Ga2Se2Te (I4_1md) (-1% uniaxial strain along [001]) was studied in r²SCAN, where its volume per atom equals 29.0 A^3/atom. In experiments on unstrained Ga2Se2Te (I41md), the volume is 28.26 Å³/atom (diffraction). LiAlI4 (I-4) (-1.5% biaxial strain in the (100) plane) was studied in PET-MAD-S 1.6 (machine-learned potential), where its volume per atom equals 39.7 A^3/atom. Ta2O5 (Pmmn) (+3% biaxial strain in the (001) plane) was studied in PBEsol, where its volume per atom equals 14.5 A^3/atom. In experiments on unstrained Ta2O5 (Pmmm), the volume is 12.73 Å³/atom (diffraction). ScAuO2 (P63/mmc) (-0.5% biaxial strain in the (0001) plane) was studied in PET-OMat-S (machine-learned potential), where its volume per atom equals 14.1 A^3/atom.